PET-MAD, harmonic (on a structure that the potential relaxed and DFT didn't) predicts that CCaO3 (space group P21, No. 4) has a lowest Γ-point optical phonon frequency from a machine-learned potential (negative if imaginary) of 61 cm⁻¹, an ω_max(Γ) (MLIP, no LO-TO splitting) of 1471 cm⁻¹, a lowest phonon frequency at cell-doubling wavevectors from a machine-learning potential (negative if imaginary) of -56 cm⁻¹, a largest imaginary phonon frequency from a machine-learning potential (given as negative, 0 if none) of -56 cm⁻¹ and a phonon ω_max (MLIP) of 1520 cm⁻¹. Experimentally, CCaO3 (Pnma) has a highest zone-centre phonon of 1575 cm⁻¹ (298 K, Raman spectroscopy).
a learned potential, harmonic, on a structure that the potential relaxed and DFT didn't gives H3Ta2Zr (space group R-3m, No. 166) (element: H) a lowest Γ-point optical phonon frequency from a machine-learned potential (negative if imaginary) of 108 cm⁻¹, an ω_max(Γ) (MLIP, no LO-TO splitting) of 1558 cm⁻¹, a lowest phonon frequency at cell-doubling wavevectors from a machine-learning potential (negative if imaginary) of 70 cm⁻¹, a largest imaginary phonon frequency from a machine-learning potential (given as negative, 0 if none) of 0 cm⁻¹, a phonon ω_max (MLIP) of 1558 cm⁻¹ and a MLIP-predicted mean phonon wavenumber of 737 cm⁻¹.
a learned potential, harmonic, on a structure that the potential relaxed and DFT didn't predicts that H3V2Zr (space group R-3m, No. 166) (element: H) has a lowest Γ-point optical phonon frequency from a machine-learned potential (negative if imaginary) of 161 cm⁻¹, an ω_max(Γ) (MLIP, no LO-TO splitting) of 1540 cm⁻¹, a lowest phonon frequency at cell-doubling wavevectors from a machine-learning potential (negative if imaginary) of 106 cm⁻¹, a largest imaginary phonon frequency from a machine-learning potential (given as negative, 0 if none) of 0 cm⁻¹, a phonon ω_max (MLIP) of 1544 cm⁻¹ and a MLIP-predicted mean phonon wavenumber of 747 cm⁻¹.
PET-OMAD, harmonic (on a structure that the potential relaxed and DFT didn't) predicts that BiCuSCl2 (space group Cmcm) (element: Cu) has a lowest Γ-point optical phonon frequency from a machine-learned potential (negative if imaginary) of -45 cm⁻¹, an ω_max(Γ) (MLIP, no LO-TO splitting) of 329 cm⁻¹, a lowest phonon frequency at cell-doubling wavevectors from a machine-learning potential (negative if imaginary) of -44 cm⁻¹, a largest imaginary phonon frequency from a machine-learning potential (given as negative, 0 if none) of -45 cm⁻¹ and a phonon ω_max (MLIP) of 329 cm⁻¹.
a learned potential, harmonic, on a structure that the potential relaxed and DFT didn't gives GeMgRu (space group Pnma, No. 62) (element: Ge) a lowest Γ-point optical phonon frequency from a machine-learned potential (negative if imaginary) of 78 cm⁻¹, an ω_max(Γ) (MLIP, no LO-TO splitting) of 288 cm⁻¹, a lowest phonon frequency at cell-doubling wavevectors from a machine-learning potential (negative if imaginary) of 46 cm⁻¹, a largest imaginary phonon frequency from a machine-learning potential (given as negative, 0 if none) of 0 cm⁻¹, a phonon ω_max (MLIP) of 294 cm⁻¹ and a MLIP-predicted mean phonon wavenumber of 188 cm⁻¹.
a learned potential, harmonic, on a structure that the potential relaxed and DFT didn't gives Rh2Sn (space group Pnma) (element: Sn) a lowest Γ-point optical phonon frequency from a machine-learned potential (negative if imaginary) of 67 cm⁻¹, an ω_max(Γ) (MLIP, no LO-TO splitting) of 241 cm⁻¹, a lowest phonon frequency at cell-doubling wavevectors from a machine-learning potential (negative if imaginary) of 40 cm⁻¹, a largest imaginary phonon frequency from a machine-learning potential (given as negative, 0 if none) of 0 cm⁻¹, a phonon ω_max (MLIP) of 245 cm⁻¹ and a MLIP-predicted mean phonon wavenumber of 152 cm⁻¹.
a learned potential, harmonic, on a structure that the potential relaxed and DFT didn't predicts that CsMgScTe3 (space group Cmcm) (element: Cs) has a lowest Γ-point optical phonon frequency from a machine-learned potential (negative if imaginary) of 40 cm⁻¹, an ω_max(Γ) (MLIP, no LO-TO splitting) of 301 cm⁻¹, a lowest phonon frequency at cell-doubling wavevectors from a machine-learning potential (negative if imaginary) of 22 cm⁻¹, a largest imaginary phonon frequency from a machine-learning potential (given as negative, 0 if none) of 0 cm⁻¹, a phonon ω_max (MLIP) of 310 cm⁻¹ and a MLIP-predicted mean phonon wavenumber of 126 cm⁻¹.
a learned potential, harmonic, on a structure that the potential relaxed and DFT didn't predicts that Y2ZrO5 (space group P21/c) has a lowest Γ-point optical phonon frequency from a machine-learned potential (negative if imaginary) of 82 cm⁻¹, an ω_max(Γ) (MLIP, no LO-TO splitting) of 759 cm⁻¹, a lowest phonon frequency at cell-doubling wavevectors from a machine-learning potential (negative if imaginary) of 50 cm⁻¹, a largest imaginary phonon frequency from a machine-learning potential (given as negative, 0 if none) of 0 cm⁻¹, a phonon ω_max (MLIP) of 791 cm⁻¹ and a MLIP-predicted mean phonon wavenumber of 339 cm⁻¹.
a learned potential, harmonic, on a structure that the potential relaxed and DFT didn't predicts that Cu4P3Sr (space group P4/mmm, No. 123) has a lowest Γ-point optical phonon frequency from a machine-learned potential (negative if imaginary) of 64 cm⁻¹, an ω_max(Γ) (MLIP, no LO-TO splitting) of 382 cm⁻¹, a lowest phonon frequency at cell-doubling wavevectors from a machine-learning potential (negative if imaginary) of 46 cm⁻¹, a largest imaginary phonon frequency from a machine-learning potential (given as negative, 0 if none) of 0 cm⁻¹, a phonon ω_max (MLIP) of 399 cm⁻¹ and a MLIP-predicted mean phonon wavenumber of 181 cm⁻¹.
a learned potential, harmonic, on a structure that the potential relaxed and DFT didn't gives HgTl2 (space group P6222) a lowest Γ-point optical phonon frequency from a machine-learned potential (negative if imaginary) of -5 cm⁻¹, an ω_max(Γ) (MLIP, no LO-TO splitting) of 80 cm⁻¹, a lowest phonon frequency at cell-doubling wavevectors from a machine-learning potential (negative if imaginary) of -5 cm⁻¹, a largest imaginary phonon frequency from a machine-learning potential (given as negative, 0 if none) of -5 cm⁻¹ and a phonon ω_max (MLIP) of 89 cm⁻¹.
PET-MAD, harmonic (on a structure that the potential relaxed and DFT didn't) gives Ag4BaSe2Te (space group P4/mmm, No. 123) (element: Ba) a lowest Γ-point optical phonon frequency from a machine-learned potential (negative if imaginary) of 39 cm⁻¹, an ω_max(Γ) (MLIP, no LO-TO splitting) of 162 cm⁻¹, a lowest phonon frequency at cell-doubling wavevectors from a machine-learning potential (negative if imaginary) of 19 cm⁻¹, a largest imaginary phonon frequency from a machine-learning potential (given as negative, 0 if none) of 0 cm⁻¹, a phonon ω_max (MLIP) of 162 cm⁻¹ and a MLIP-predicted mean phonon wavenumber of 85 cm⁻¹.
PET-MAD, harmonic (on a structure that the potential relaxed and DFT didn't) predicts that AcNiSn2 (space group Cmcm, No. 63) has a lowest Γ-point optical phonon frequency from a machine-learned potential (negative if imaginary) of 10 cm⁻¹, an ω_max(Γ) (MLIP, no LO-TO splitting) of 203 cm⁻¹, a lowest phonon frequency at cell-doubling wavevectors from a machine-learning potential (negative if imaginary) of 13 cm⁻¹, a largest imaginary phonon frequency from a machine-learning potential (given as negative, 0 if none) of 0 cm⁻¹, a phonon ω_max (MLIP) of 208 cm⁻¹ and a MLIP-predicted mean phonon wavenumber of 110 cm⁻¹.
a learned potential, harmonic, on a structure that the potential relaxed and DFT didn't predicts that Cs3BiO4 (space group Pmn21) has a lowest Γ-point optical phonon frequency from a machine-learned potential (negative if imaginary) of -18 cm⁻¹, an ω_max(Γ) (MLIP, no LO-TO splitting) of 646 cm⁻¹, a lowest phonon frequency at cell-doubling wavevectors from a machine-learning potential (negative if imaginary) of -27 cm⁻¹, a largest imaginary phonon frequency from a machine-learning potential (given as negative, 0 if none) of -27 cm⁻¹ and a phonon ω_max (MLIP) of 657 cm⁻¹.
a learned potential, harmonic, on a structure that the potential relaxed and DFT didn't predicts that Ca5MgP4 (space group P21/m, No. 11) has a lowest Γ-point optical phonon frequency from a machine-learned potential (negative if imaginary) of 71 cm⁻¹, an ω_max(Γ) (MLIP, no LO-TO splitting) of 369 cm⁻¹, a lowest phonon frequency at cell-doubling wavevectors from a machine-learning potential (negative if imaginary) of 34 cm⁻¹, a largest imaginary phonon frequency from a machine-learning potential (given as negative, 0 if none) of 0 cm⁻¹, a phonon ω_max (MLIP) of 402 cm⁻¹ and a MLIP-predicted mean phonon wavenumber of 205 cm⁻¹.
a learned potential, harmonic, on a structure that the potential relaxed and DFT didn't predicts that H3ReTi (space group P4/nmm, No. 129) (element: H) has a lowest Γ-point optical phonon frequency from a machine-learned potential (negative if imaginary) of 101 cm⁻¹, an ω_max(Γ) (MLIP, no LO-TO splitting) of 1404 cm⁻¹, a lowest phonon frequency at cell-doubling wavevectors from a machine-learning potential (negative if imaginary) of 38 cm⁻¹, a largest imaginary phonon frequency from a machine-learning potential (given as negative, 0 if none) of 0 cm⁻¹, a phonon ω_max (MLIP) of 1440 cm⁻¹ and a MLIP-predicted mean phonon wavenumber of 848 cm⁻¹.
a learned potential, harmonic, on a structure that the potential relaxed and DFT didn't gives Hg2Pb (space group P6222, No. 180) a lowest Γ-point optical phonon frequency from a machine-learned potential (negative if imaginary) of 1 cm⁻¹, an ω_max(Γ) (MLIP, no LO-TO splitting) of 84 cm⁻¹, a lowest phonon frequency at cell-doubling wavevectors from a machine-learning potential (negative if imaginary) of -2 cm⁻¹ and a phonon ω_max (MLIP) of 91 cm⁻¹.
a learned potential, harmonic, on a structure that the potential relaxed and DFT didn't predicts that ZrOsSn (space group P-62m) (element: Sn) has a lowest Γ-point optical phonon frequency from a machine-learned potential (negative if imaginary) of 103 cm⁻¹, an ω_max(Γ) (MLIP, no LO-TO splitting) of 237 cm⁻¹, a lowest phonon frequency at cell-doubling wavevectors from a machine-learning potential (negative if imaginary) of 63 cm⁻¹, a largest imaginary phonon frequency from a machine-learning potential (given as negative, 0 if none) of 0 cm⁻¹, a phonon ω_max (MLIP) of 259 cm⁻¹ and a MLIP-predicted mean phonon wavenumber of 150 cm⁻¹.
a learned potential, harmonic, on a structure that the potential relaxed and DFT didn't predicts that MoO6Te (space group R-3, No. 148) has a lowest Γ-point optical phonon frequency from a machine-learned potential (negative if imaginary) of 123 cm⁻¹, an ω_max(Γ) (MLIP, no LO-TO splitting) of 954 cm⁻¹, a lowest phonon frequency at cell-doubling wavevectors from a machine-learning potential (negative if imaginary) of 54 cm⁻¹, a largest imaginary phonon frequency from a machine-learning potential (given as negative, 0 if none) of 0 cm⁻¹, a phonon ω_max (MLIP) of 964 cm⁻¹ and a MLIP-predicted mean phonon wavenumber of 408 cm⁻¹.
a learned potential, harmonic, on a structure that the potential relaxed and DFT didn't gives K2O13W4 (space group P6, No. 168) a lowest Γ-point optical phonon frequency from a machine-learned potential (negative if imaginary) of 31 cm⁻¹, an ω_max(Γ) (MLIP, no LO-TO splitting) of 1008 cm⁻¹, a lowest phonon frequency at cell-doubling wavevectors from a machine-learning potential (negative if imaginary) of -54 cm⁻¹, a largest imaginary phonon frequency from a machine-learning potential (given as negative, 0 if none) of -54 cm⁻¹ and a phonon ω_max (MLIP) of 1052 cm⁻¹.
PET-MAD, harmonic (on a structure that the potential relaxed and DFT didn't) gives K2OPt (space group P4/mmm, No. 123) a lowest Γ-point optical phonon frequency from a machine-learned potential (negative if imaginary) of 72 cm⁻¹, an ω_max(Γ) (MLIP, no LO-TO splitting) of 616 cm⁻¹, a lowest phonon frequency at cell-doubling wavevectors from a machine-learning potential (negative if imaginary) of -25 cm⁻¹, a largest imaginary phonon frequency from a machine-learning potential (given as negative, 0 if none) of -25 cm⁻¹ and a phonon ω_max (MLIP) of 728 cm⁻¹.
PET-MAD, harmonic, on a structure that the potential relaxed and DFT didn't gives H4TaTi (space group I41/amd, No. 141) (element: H) a lowest Γ-point optical phonon frequency from a machine-learned potential (negative if imaginary) of 120 cm⁻¹, an ω_max(Γ) (MLIP, no LO-TO splitting) of 1417 cm⁻¹, a lowest phonon frequency at cell-doubling wavevectors from a machine-learning potential (negative if imaginary) of 66 cm⁻¹, a largest imaginary phonon frequency from a machine-learning potential (given as negative, 0 if none) of 0 cm⁻¹, a phonon ω_max (MLIP) of 1421 cm⁻¹ and a MLIP-predicted mean phonon wavenumber of 888 cm⁻¹.
PET-MAD, harmonic, on a structure that the potential relaxed and DFT didn't gives Cu2Pd3Y (space group P6/mmm, No. 191) (element: Y) a lowest Γ-point optical phonon frequency from a machine-learned potential (negative if imaginary) of -52 cm⁻¹, an ω_max(Γ) (MLIP, no LO-TO splitting) of 283 cm⁻¹, a lowest phonon frequency at cell-doubling wavevectors from a machine-learning potential (negative if imaginary) of -62 cm⁻¹, a largest imaginary phonon frequency from a machine-learning potential (given as negative, 0 if none) of -62 cm⁻¹ and a phonon ω_max (MLIP) of 308 cm⁻¹.
a learned potential, harmonic, on a structure that the potential relaxed and DFT didn't predicts that NaPb2SbTe4 (space group C2/m, No. 12) has a lowest Γ-point optical phonon frequency from a machine-learned potential (negative if imaginary) of 21 cm⁻¹, an ω_max(Γ) (MLIP, no LO-TO splitting) of 157 cm⁻¹, a lowest phonon frequency at cell-doubling wavevectors from a machine-learning potential (negative if imaginary) of 26 cm⁻¹, a largest imaginary phonon frequency from a machine-learning potential (given as negative, 0 if none) of 0 cm⁻¹, a phonon ω_max (MLIP) of 168 cm⁻¹ and a MLIP-predicted mean phonon wavenumber of 85 cm⁻¹.
a learned potential, harmonic, on a structure that the potential relaxed and DFT didn't gives AsIr3Te3 (space group P63/m, No. 176) (element: Te) a lowest Γ-point optical phonon frequency from a machine-learned potential (negative if imaginary) of -19 cm⁻¹, an ω_max(Γ) (MLIP, no LO-TO splitting) of 195 cm⁻¹, a lowest phonon frequency at cell-doubling wavevectors from a machine-learning potential (negative if imaginary) of -18 cm⁻¹, a largest imaginary phonon frequency from a machine-learning potential (given as negative, 0 if none) of -19 cm⁻¹ and a phonon ω_max (MLIP) of 219 cm⁻¹.